- stranskiite (CuZn2As2O8), (001) face, 6.3 Å film: PBEsol0 largest single-site spin moment (m_max) 0.743 μB
- VSnS4 in P2/m: PBE+D3(BJ) largest single-site spin moment (m_max) 0.798 μB
- CdIrO3 in #63: DFT-HSE06 largest single-site spin moment (m_max) 0.670 μB
- CrFeO3 in #148: PW91 largest single-site spin moment (m_max) 3.825 μB
- Li2CuW2O8 in P-1: PBE0 largest single-site spin moment (m_max) 0.765 μB; vs experimental value: ordered moment 0.65 μB (for Cu, 1.5 K, neutron powder diffraction)
- K4PtNi(11-20) surface in #166, 5.3 Å film: DFT-PBEsol (remark: doubtful: the smearing may have much effect on the result) largest single-site spin moment (m_max) 0.257 μB
- tetragonal InTe in I4/mcm, Pb substituting for In (4-fold site), 1 in 16: HSEsol largest single-site spin moment (m_max) 0.037 μB
- alpha-titanium(III) chloride, isolated sheet, 2 layers: DFT-r2SCAN largest single-site spin moment (m_max) 0.880 μB
- Cd2GaTaP4 in #25, Ge on the P site (next to 2 Cd and 2 Ta), 1 in 16: DFT-PBE largest single-site spin moment (m_max) 0.280 μB
- hexagonal gadolinium(III) oxide(0001) surface, 17.5 Å film: DFT-PBE largest single-site spin moment (m_max) 6.884 μB
- CoNiC2O6 in R-3: DFT-PBE largest single-site spin moment (m_max) 2.568 μB
- AlBiFe2O6 in #146: DFT (LDA) largest single-site spin moment (m_max) 3.832 μB
- Si6CN7 in #6, close pair: PBEsol+D3 largest single-site spin moment (m_max) 0.707 μB
- Ni4TiSiO8 in F-43m: optB86b-vdW+U largest single-site spin moment (m_max) 1.784 μB
- KMn2As2 in I4/mmm: DFT-PBE largest single-site spin moment (m_max) 2.939 μB
- VHfZrNbO8 in I-4: AM05 largest single-site spin moment (m_max) 1.747 μB
- CrSBr in Pmmn: rev-vdW-DF2 largest single-site spin moment (m_max) 2.886 μB; vs experimental value: ordered moment 3.09 μB (orthorhombic FeOCl-type, for Cr, 1.8 K, neutron powder diffraction)
- CoF3 (cobalt(III) fluoride) in #167, (10-10) face, 5.9 Å film: PBE+U (remark: not the ground state) largest single-site spin moment (m_max) 3.178 μB
- W2MoCrN4 in #164, Ni on the Cr site, 1 in 4: DFT-r2SCAN (remark: doubtful) largest single-site spin moment (m_max) 2.369 μB
- Na2NiAlF7 in Imma: DFT-r2SCAN largest single-site spin moment (m_max) 1.724 μB; vs experimental value: Na2NiAlF7 (phase not stated): ordered moment 1.1 μB (for Ni, 4.2 K, neutron diffraction)
- ordered CuAl0.5In0.5F4 in #71: DFT-PBE largest single-site spin moment (m_max) 0.065 μB
- calcite lutetium orthoborate in #167, Ge on the B site, 1 in 6: DFT-PBE (remark: doubtful) largest single-site spin moment (m_max) 0.337 μB
- K2NiF4 in I4/mmm: AM05 largest single-site spin moment (m_max) 1.511 μB; vs experimental value: ordered moment 2 μB (K2NiF4 type, for Ni)
- spinel iron(II) chromite: HSE03 largest single-site spin moment (m_max) 3.254 μB